Simulation summary

Crystal & Space group & Case & observed & Functional & Remark & Result \\
\hline
InAl$_{2}$N$_{3}$ (indium aluminum nitride) & Cmc2$_{1}$ & - & - & r2SCAN & - & mass density 4.874 g/cm³; avg. NN distance r$_{NN}$ 1.921 Å; lattice constant a 3.230 Å; unit-cell parameter b 17.02 Å; unit-cell parameter c 5.225 Å; average bond length from In to its 4 closest atoms 2.134 Å \\
In2GaAlSb4 & P3m1 & Zn substituting for In (site 1 of 2), under -2.4% of biaxial strain in the (0001) plane (on the ordered crystal's own axes), 1 in 8 & - & PBEsol & - & lattice constant a 4.356 Å; unit-cell parameter c 14.80 Å; ⟨d⟩ from the doped site to its 4 NNs 2.594 Å; change in cell volume per atom -0.612 % \\
Hf1 N4 Si2 & R3m & - & - & PBEsol & - & E$_{f}$ -1.11 eV/atom \\
TiSnS4 & Imma & (110) surface, 7.5 Å film & - & PET-OMat-S+D3(BJ) (machine-learned potential) & - & specific surface energy 0.55 J/m² \\
H-LaBO$_{3}$ & P2$_{1}$/m & (0 1 0) slab, film thickness 7.7 Å & - & LDA & - & EA 2.81 eV \\
alpha-Al & - & - & volume = 16.41 Å³/atom (diffraction) & PET-OMat-S (machine-learned potential) & - & volume per atom 16.4 Å3/atom \\
CuAu-ordered GaInSb$_{2}$ & - & - & - & PBEsol & - & lattice constant a 4.463 Å; unit-cell parameter c 6.334 Å \\
S2 Se2 Ta1 W1 & P$\bar{6}$m2 & neutral Se-on-S antisite defect, 24-atom simulation cell, with respect to the elemental phases & - & rev-vdW-DF2 & doubtful: it includes the strain energy of another functional's geometry & E$_{form}$ 0.65 eV \\